{"formula": "Mn2EuP2", "sg": "P-3m1", "xc": "HSE06", "theoretical E_g^dir [eV]": 0.85}
{"formula": "Al2Cs3H9", "sg": "P63/mmc", "xc": "HSE06", "theoretical E_g^dir [eV]": 4.47, "theoretical band gap including spin-orbit coupling [eV]": 4.34}
{"formula": "Ti2ZrPb3O9", "sg": "Cm", "xc": "GW (G0W0 from r2SCAN)", "theoretical E_g^dir [eV]": 4.47, "Z_VBM": 0.77, "QP renormalization factor Z_CBM": 0.75, "theoretical band gap including spin-orbit coupling [eV]": 3.80, "theoretical minimum vertical band gap in the presence of SOC [eV]": 4.32}
{"formula": "Pt3Rb2Te4", "sg": "Fmmm", "xc": "HSE06", "theoretical E_g^dir [eV]": 1.63, "theoretical band gap including spin-orbit coupling [eV]": 1.34, "theoretical minimum vertical band gap in the presence of SOC [eV]": 1.60}
{"formula": "RbNbF6", "sg": "R-3", "xc": "r²SCAN", "theoretical E_g^dir [eV]": 6.19}
{"formula": "RbBi2(SeO3)F5", "sg": "P21/c", "xc": "HSE06", "theoretical E_g^dir [eV]": 4.80, "theoretical band gap including spin-orbit coupling [eV]": 3.96, "theoretical minimum vertical band gap in the presence of SOC [eV]": 3.96}
{"formula": "H2Se", "sg": "Pbcm", "xc": "HSE06", "theoretical E_g^dir [eV]": 4.71, "theoretical band gap including spin-orbit coupling [eV]": 4.64}
{"formula": "ThCaRb2O4", "sg": "P2/m", "xc": "HSE06", "theoretical E_g^dir [eV]": 4.69, "theoretical band gap including spin-orbit coupling [eV]": 4.44, "theoretical minimum vertical band gap in the presence of SOC [eV]": 4.59}
{"formula": "MgAsS3", "sg": "C2/m", "xc": "HSE06", "theoretical E_g^dir [eV]": 3.21, "theoretical band gap including spin-orbit coupling [eV]": 3.17}
{"formula": "C13H20O2", "sg": "Cc", "xc": "r2SCAN+rVV10", "theoretical E_g^dir [eV]": 4.74}
{"formula": "V3MnNa3S8", "sg": "R-3m", "xc": "HSE06", "theoretical E_g^dir [eV]": 0.90}
{"formula": "ZrHg3S2Cl6", "sg": "P21/c", "xc": "HSE06", "theoretical E_g^dir [eV]": 4.05, "theoretical band gap including spin-orbit coupling [eV]": 3.90, "theoretical minimum vertical band gap in the presence of SOC [eV]": 4.03}
{"formula": "MgGeS3O12", "sg": "R3c", "xc": "HSE06", "theoretical E_g^dir [eV]": 4.86, "theoretical band gap including spin-orbit coupling [eV]": 4.86}
{"formula": "ordered AgI0.25Cl0.75", "sg": "I-42m", "xc": "r2SCAN+rVV10", "theoretical E_g^dir [eV]": 1.56, "theoretical band gap including spin-orbit coupling [eV]": 1.51}
{"formula": "MnSrCs2Br6", "sg": "P-3m1", "xc": "r2SCAN+U+rVV10", "theoretical E_g^dir [eV]": 3.97}
{"formula": "Ba4As2S", "sg": "I-42d", "xc": "HSE06", "theoretical E_g^dir [eV]": 1.79, "theoretical band gap including spin-orbit coupling [eV]": 1.72}
{"formula": "RhGdSr3O6", "sg": "R-3c", "xc": "HSE06", "theoretical E_g^dir [eV]": 4.02}
{"formula": "SnTiAg2S4", "sg": "Pmn21", "xc": "HSE06", "theoretical E_g^dir [eV]": 1.88, "theoretical band gap including spin-orbit coupling [eV]": 1.80, "theoretical minimum vertical band gap in the presence of SOC [eV]": 1.83}
{"formula": "TaBaFrS4", "sg": "P21/m", "xc": "HSE06", "theoretical E_g^dir [eV]": 3.65, "theoretical band gap including spin-orbit coupling [eV]": 3.56, "theoretical minimum vertical band gap in the presence of SOC [eV]": 3.63}
{"formula": "VAgS2", "sg": "C2/m", "xc": "HSE06", "theoretical E_g^dir [eV]": 1.56}
{"formula": "NiKRbBr4", "sg": "P21/m", "xc": "HSE06", "theoretical E_g^dir [eV]": 3.46}
{"formula": "PuY2Na3Se6", "sg": "C2/m", "xc": "HSE06", "theoretical E_g^dir [eV]": 2.56}
{"formula": "Pb2CuP2O8", "sg": "C2/m", "xc": "HSE06", "theoretical E_g^dir [eV]": 4.07, "theoretical band gap including spin-orbit coupling [eV]": 4.01}
{"formula": "AgNa2KCl4", "sg": "Cmcm", "xc": "HSE06", "theoretical E_g^dir [eV]": 4.67, "theoretical band gap including spin-orbit coupling [eV]": 4.62}
{"formula": "HgCsBr3", "sg": "C2/c", "xc": "r2SCAN+rVV10", "theoretical E_g^dir [eV]": 1.64, "theoretical band gap including spin-orbit coupling [eV]": 1.46, "measured": "HgCsBr3 (trigonal noncentrosymmetric, P32): band gap 3.0 eV (powder, UV-vis diffuse reflectance)"}
{"formula": "MnPa6Br15", "sg": "Im-3m", "xc": "HSE06", "theoretical E_g^dir [eV]": 0.62}
{"formula": "V2MgO4", "sg": "C2/c", "xc": "HSE06", "theoretical E_g^dir [eV]": 2.78}
{"formula": "Rb3Mn2I2Cl5", "sg": "I4/mmm", "xc": "HSE06", "theoretical E_g^dir [eV]": 4.85, "theoretical band gap including spin-orbit coupling [eV]": 4.57}
{"formula": "ordered Mg0.25Cd0.75O", "sg": "P-43m", "xc": "HSE06", "theoretical E_g^dir [eV]": 1.83, "theoretical band gap including spin-orbit coupling [eV]": 1.82}
{"formula": "ZnTl2Rb2F6", "sg": "C2/m", "xc": "HSE06", "theoretical E_g^dir [eV]": 5.09, "theoretical band gap including spin-orbit coupling [eV]": 4.55, "theoretical minimum vertical band gap in the presence of SOC [eV]": 4.90}
{"formula": "Sn2Pt2NbSc", "sg": "Pmn21", "xc": "HSE06", "theoretical E_g^dir [eV]": 1.18, "theoretical band gap including spin-orbit coupling [eV]": 0.88, "theoretical minimum vertical band gap in the presence of SOC [eV]": 1.12}
{"formula": "Nd4FeOS6", "sg": "P63mc", "xc": "HSE06", "remark": "4f levels left out", "theoretical E_g^dir [eV]": 2.68}